First-principles data

SrPdZn in P-6m2 by DFT (r2SCAN) → phonon-induced electrical resistivity parallel to the basal plane at room temperature 8.161 micro-ohm cm, phonon-induced electrical resistivity in the c direction at room temperature 19.94 micro-ohm cm, EPC constant λ 0.251, conduction-electron mean free path at room temperature 14.82 nm
Rh<sub>3</sub>Ge<sub>2</sub> in P-3m1, trigonal by DFT (r2SCAN) → phonon-induced electrical resistivity parallel to the basal plane at room temperature 6.531 micro-ohm cm, phonon-induced electrical resistivity in the c direction at room temperature 7.775 micro-ohm cm, EPC constant λ 0.149, conduction-electron mean free path at room temperature 21.99 nm
PtAl in P3m1, trigonal by DFT (r2SCAN) → phonon-induced electrical resistivity parallel to the basal plane at room temperature 16.32 micro-ohm cm, phonon-induced electrical resistivity in the c direction at room temperature 23.19 micro-ohm cm, EPC constant λ 0.411, conduction-electron mean free path at room temperature 9.544 nm [experiment: PtAl (cubic chiral B20 (FeSi type), P213): resistivity 51 μΩ cm (single crystal, 300 K, electrical transport)]
SrZn3Ag2 in P6/mmm, on the lattice of SrAu3Ag2 by DFT (PBEsol) → phonon-induced electrical resistivity parallel to the basal plane at room temperature 19.35 micro-ohm cm, phonon-induced electrical resistivity in the c direction at room temperature 12.88 micro-ohm cm, EPC constant λ 0.588, conduction-electron mean free path at room temperature 7.279 nm
La2CCl in R-3m by DFT (PBEsol) → phonon-induced electrical resistivity parallel to the basal plane at room temperature 26.03 micro-ohm cm, phonon-induced electrical resistivity in the c direction at room temperature 109.0 micro-ohm cm, EPC constant λ 0.378, conduction-electron mean free path at room temperature 6.176 nm
beta-Nb<sub>2</sub>C by DFT (PBEsol) → phonon-induced electrical resistivity parallel to the basal plane at room temperature 37.77 micro-ohm cm, phonon-induced electrical resistivity in the c direction at room temperature 29.04 micro-ohm cm, EPC constant λ 0.291, conduction-electron mean free path at room temperature 6.396 nm [experiment: Nb2C (hcp, P63/mmc): resistivity 65 μΩ cm (298 K)]
Nb<sub>3</sub>MoRu<sub>2</sub> in P4/mmm, tetragonal by DFT (r2SCAN) → phonon-induced electrical resistivity parallel to the basal plane at room temperature 64.99 micro-ohm cm, phonon-induced electrical resistivity in the c direction at room temperature 87.78 micro-ohm cm, EPC constant λ 1.406, conduction-electron mean free path at room temperature 3.492 nm
AlTi in Cmme, orthorhombic by DFT (PBEsol) (remark: doubtful: it relaxed to a cell whose proportions differ from the given one's by over 8%) → phonon-induced electrical resistivity parallel to the basal plane at room temperature 43.86 micro-ohm cm, phonon-induced electrical resistivity in the c direction at room temperature 44.97 micro-ohm cm, EPC constant λ 0.758, conduction-electron mean free path at room temperature 3.032 nm [experiment: AlTi (phase not stated): resistivity 48.5 μΩ cm (fused sample)]
SrLaPt2P2 in P-3m1 by DFT (r2SCAN) → phonon-induced electrical resistivity parallel to the basal plane at room temperature 14.32 micro-ohm cm, phonon-induced electrical resistivity in the c direction at room temperature 719.0 micro-ohm cm, EPC constant λ 0.294, conduction-electron mean free path at room temperature 14.07 nm
TaMo<sub>2</sub>W<sub>3</sub> in P4/mmm, tetragonal, constrained to the TaNb<sub>2</sub>W<sub>3</sub> lattice by DFT (PBEsol) → phonon-induced electrical resistivity parallel to the basal plane at room temperature 5.955 micro-ohm cm, phonon-induced electrical resistivity in the c direction at room temperature 6.435 micro-ohm cm, EPC constant λ 0.260, conduction-electron mean free path at room temperature 17.04 nm
PtNi<sub>2</sub>Si in I4/mcm, tetragonal by DFT (PBEsol) → phonon-induced electrical resistivity parallel to the basal plane at room temperature 15.89 micro-ohm cm, phonon-induced electrical resistivity in the c direction at room temperature 29.86 micro-ohm cm, EPC constant λ 0.084, conduction-electron mean free path at room temperature 16.53 nm
Cu<sub>6</sub>InSn in P-6m2, hexagonal, constrained to the Ni<sub>6</sub>InSn lattice by DFT (r2SCAN) → phonon-induced electrical resistivity parallel to the basal plane at room temperature 5.077 micro-ohm cm, phonon-induced electrical resistivity in the c direction at room temperature 3.761 micro-ohm cm, EPC constant λ 0.237, conduction-electron mean free path at room temperature 19.58 nm
ScAu5 in P-62m by DFT (r2SCAN) → phonon-induced electrical resistivity parallel to the basal plane at room temperature 27.46 micro-ohm cm, phonon-induced electrical resistivity in the c direction at room temperature 16.48 micro-ohm cm, EPC constant λ 0.546, conduction-electron mean free path at room temperature 6.333 nm
MgY<sub>2</sub>Cu in P4/mmm, tetragonal by DFT (PBEsol) (remark: doubtful) → phonon-induced electrical resistivity parallel to the basal plane at room temperature 44.26 micro-ohm cm
Ti2InN in P63/mmc by DFT (PBEsol) → phonon-induced electrical resistivity parallel to the basal plane at room temperature 31.84 micro-ohm cm, phonon-induced electrical resistivity in the c direction at room temperature 32.09 micro-ohm cm, EPC constant λ 0.411, conduction-electron mean free path at room temperature 7.642 nm
BaPdAlGa in R3m by DFT (PBEsol) (remark: doubtful) → phonon-induced electrical resistivity parallel to the basal plane at room temperature 70.38 micro-ohm cm, phonon-induced electrical resistivity in the c direction at room temperature 227.2 micro-ohm cm, EPC constant λ 1.949, conduction-electron mean free path at room temperature 2.435 nm
Y<sub>2</sub>Cu<sub>2</sub>GeSn in P3m1, trigonal by DFT (r2SCAN) (remark: doubtful) → phonon-induced electrical resistivity parallel to the basal plane at room temperature 25.02 micro-ohm cm, phonon-induced electrical resistivity in the c direction at room temperature 86.17 micro-ohm cm, EPC constant λ 0.091, conduction-electron mean free path at room temperature 26.33 nm
YScAsTe in R3m, rhombohedral by DFT (r2SCAN) → phonon-induced electrical resistivity parallel to the basal plane at room temperature 34.26 micro-ohm cm, phonon-induced electrical resistivity in the c direction at room temperature 190.4 micro-ohm cm, EPC constant λ 0.325, conduction-electron mean free path at room temperature 4.914 nm
Y2Rh3Ge in R-3m by DFT (r2SCAN) → phonon-induced electrical resistivity parallel to the basal plane at room temperature 40.52 micro-ohm cm, phonon-induced electrical resistivity in the c direction at room temperature 16.34 micro-ohm cm, EPC constant λ 0.456, conduction-electron mean free path at room temperature 5.635 nm
Co3NiSi4 in R3 by DFT (r2SCAN) → phonon-induced electrical resistivity parallel to the basal plane at room temperature 24.56 micro-ohm cm, phonon-induced electrical resistivity in the c direction at room temperature 41.78 micro-ohm cm, EPC constant λ 0.279, conduction-electron mean free path at room temperature 6.292 nm
LaPd<sub>2</sub>Ga in R-3m, rhombohedral by DFT (r2SCAN) → phonon-induced electrical resistivity parallel to the basal plane at room temperature 15.92 micro-ohm cm, phonon-induced electrical resistivity in the c direction at room temperature 45.15 micro-ohm cm, EPC constant λ 0.536, conduction-electron mean free path at room temperature 6.088 nm
HfPd<sub>3</sub>Zn<sub>2</sub> in P4/mmm, tetragonal, constrained to the NbPd<sub>3</sub>Zn<sub>2</sub> lattice by DFT (PBEsol) → phonon-induced electrical resistivity parallel to the basal plane at room temperature 11.40 micro-ohm cm, phonon-induced electrical resistivity in the c direction at room temperature 9.670 micro-ohm cm, EPC constant λ 0.295, conduction-electron mean free path at room temperature 12.54 nm
Nb4InC2O in P-6m2 by DFT (r2SCAN) → phonon-induced electrical resistivity parallel to the basal plane at room temperature 33.13 micro-ohm cm, phonon-induced electrical resistivity in the c direction at room temperature 213.7 micro-ohm cm, EPC constant λ 0.846, conduction-electron mean free path at room temperature 3.058 nm
Hf<sub>2</sub>PdAl<sub>3</sub> in R-3m, rhombohedral, constrained to the Hf<sub>2</sub>NiAl<sub>3</sub> lattice by DFT (PBEsol) → phonon-induced electrical resistivity parallel to the basal plane at room temperature 40.94 micro-ohm cm, phonon-induced electrical resistivity in the c direction at room temperature 23.67 micro-ohm cm, EPC constant λ 0.319, conduction-electron mean free path at room temperature 5.346 nm